With r2SCAN with independent particles and HSE06's gap, at long wavelengths, we obtain for perovskite gadolinium scandium oxide (structure from r2SCAN relaxation) a RI of 2.02 and an optical birefringence of 0.0459. Experiment gives GdScO3 (Pnma) a refractive index of 2.17 (film, ellipsometry at 400 nm).
With HSE06 hybrid DFT, we obtain for Sr2CuO2Br2 [I4/mmm] (structure from r2SCAN relaxation) (remark: on the structure from r²SCAN, of the electrons alone, at long wavelengths) a RI of 1.95 and an optical birefringence of 0.145.
With r2SCAN meta-GGA, we obtain for perovskite potassium trifluoromagnesate (structure relaxed with r2SCAN+D4) (remark: of the electrons alone, at long wavelengths) a RI of 1.42 and an optical birefringence of 0.000. Experiment gives it a refractive index of 1.404 (powder, at 589 nm, grain immersion).
With DFT (PBEsol), we obtain for α-caesium chloride [Pm-3m] (remark: of the electrons alone, at long wavelengths) a RI of 1.73 and an optical birefringence of 0.000. Experiment gives it a refractive index of 1.6418 (cubic, at 589 nm, 298 K).
With DFT (PBE), we obtain for CdCl2-type cobaltous chloride (remark: of the electrons alone, at long wavelengths) a RI of 2.34 and an optical birefringence of 1.03. As measured, it has a refractive index of 1.51 (at 630 nm).
With r2SCAN meta-GGA, we obtain for tetragonal zinc(II) fluoride (at the r2SCAN+rVV10 geometry) (remark: of the electrons alone, at long wavelengths) a RI of 1.56 and an optical birefringence of 0.0317. In the lab, it shows a refractive index of 1.497 (rutile, single crystal).
With DFT (PBE), we obtain for rock-salt BaS [Fm-3m] (remark: of the electrons alone, at long wavelengths) a RI of 2.18 and an optical birefringence of 0.000. In experiments on it, the refractive index is 2.155 (at 589 nm, 298 K).
With HSE06 hybrid DFT, we obtain for Mg2Si [Fm-3m] (on the r2SCAN structure) (remark: on the structure from r²SCAN, of the electrons alone, at long wavelengths) a RI of 3.59 and an optical birefringence of 0.000. Experiment gives it a refractive index of 4 (at 550 nm, approximate value).
With BLYP, we obtain for terbium(III) phosphate [I41/amd] (remark: of the electrons alone, at long wavelengths) a RI of 1.80 and an optical birefringence of 0.118. Experimentally, it has a refractive index of 1.866 (at 589 nm, along c).
With DFT (PBE), we obtain for triclinic disilver dimolybdate (remark: it relaxed far from the starting structure; of the electrons alone, at long wavelengths) a RI of 2.42 and an optical birefringence of 0.349.
With HSE06 hybrid DFT, we obtain for BaTi5O11 [P21/c] (remark: of the electrons alone, at long wavelengths) a RI of 2.21 and an optical birefringence of 0.0611.
With DFT (PBEsol), we obtain for perovskite potassium zinc trifluoride [Pm-3m] (structure from r2SCAN relaxation) (remark: on the structure from r²SCAN, of the electrons alone, at long wavelengths) a RI of 1.56 and an optical birefringence of 0.000. In the lab, it shows a refractive index of 1.53 (at 589 nm).